Simulation summary

Within HSE06, Rb2PdC2 (11-20) (P-3m1, #164) (slab thickness = 10.9 Å) is found to have a computed band gap of 1.71 eV. When Rb2PdC2 (P-3m1) is measured, the optical gap is 2.77 eV (at the absorption edge's inflection point, at an unstated temperature, by diffuse reflectance, on a powder). Ga3AsP2 (Cmc2_1, #36) was studied in HSE06+D3(BJ), where its computed band gap equals 1.98 eV. An atomically thin sheet of Ga6Te4SeS was studied in HSE06 (remark: doubtful: it includes the strain energy of another functional's geometry), where its energy of mixing from Ga3Te2Se and Ga3Te2S as such sheets equals 0.449 meV/atom. ordered Hf0.5Zr0.5O2 (100) (Pmmn, #59) (slab thickness = 5.3 Å) was studied in HSE06@PBE, where its computed band gap equals 4.26 eV.